Simulation summary

DFT (r2SCAN) gives Ca3SeC3 (space group Cmmm) (+1.5% [010] uniaxial strain) an energy relative to the unstrained cell of 2.351 meV/atom and a uniaxial stress, positive in tension of 2.364 GPa.

TASK predicts that CoPdAg2In (space group P3m1) ((0001)-plane biaxial strain: +0.8%) has a net moment of 0.44 μB/atom.

HSEsol predicts that InAl3Ga2N6 (space group Cm) (-1.5% biaxial strain in the (001) plane) has a calculated smallest direct gap of 3.795 eV.

DFT (r2SCAN) predicts that NiAs-type TiAs (space group P63/mmc) has a lattice constant a of 3.670 Å, a lattice constant c of 6.041 Å, a density of 5.786 g/cm³, a mean distance to the nearest neighbour of 2.602 Å, a shortest distance from Ti to its first shell of neighbours of 2.602 Å and a longest distance from Ti to its first shell of neighbours of 2.602 Å. Experiment gives TiAs (P63/mmc) a = 3.64, c = 6.15 Å (β, NiAs type).

DFT (PBEsol) predicts that 1T-PdSe2 (under 20 GPa) (remark: without LO-TO splitting) has a top optical phonon of 267 cm-1. In the lab, PdSe2 (orthorhombic puckered pentagonal layered, Pbca) at ambient pressure shows a highest zone-centre phonon of 271.5 cm⁻¹ (300 K, Raman).

DFT (PBEsol) gives Hf3RhCu2 (space group P4/mmm) a calculated band gap of 0.00 eV.

hybrid DFT (HSE06) gives GdGa3O6 (space group R3) a lowest optical phonon at the zone centre (negative if imaginary) of 127.8 cm⁻¹.

r²SCAN+SOC predicts that TlPF6 (space group R-3) has an energy of formation of -2.68 eV/atom.

hybrid DFT (HSE06) predicts that Sr2HfSe4 (space group I4/mmm) has a calculated smallest direct gap of 1.243 eV.

DFT (PBEsol) predicts that Nb2TaMo (space group C2/m) (on the lattice of Nb2WMo) has a phonon-limited resistivity at 300 K of 10.7 μΩ cm.

DFT (PBEsol) predicts that In4GaAl3P8 (space group I-4m2) has a calculated band gap of 1.27 eV.

HLE16 predicts that Pb2ZnSSe2 (space group Imm2) has a calculated band gap of 1.92 eV.

DFT (PBEsol) gives Ti2VSi2Ge (space group Cmmm) a density of states within about 0.2 eV of the Fermi level of 0.602 states/eV per atom, a shear modulus (Hill average) of 51.49 GPa, a Young's modulus (Hill average) of 138.4 GPa, a Drude plasma energy (mean over directions) of 4.306 eV, a resistivity times mean free path, ρλ (mean over directions) of 11.67 10⁻¹⁶ Ω m² and a Poisson's ratio (Hill average) of 0.344.

PET-MAD-S 1.6 (machine-learned potential) predicts that NbS (space group I4_1md) has a lowest optical phonon at the zone centre (negative if imaginary) of 126.6 cm⁻¹.

DFT (PBEsol) gives LaCuO3 (space group R-3c) (-1.5% biaxial strain in the (10-10) plane) a volume of 11.1 Å³/atom. In the lab, unstrained LaCuO3 (R-3c) shows a volume of 11.54 Å³/atom (diffraction).

Hartree-Fock gives ordered Ga0.75Al0.25As0.5Sb0.5 (space group R3m) (-1% [1-100] uniaxial strain) a volume of 26.8 Å³/atom.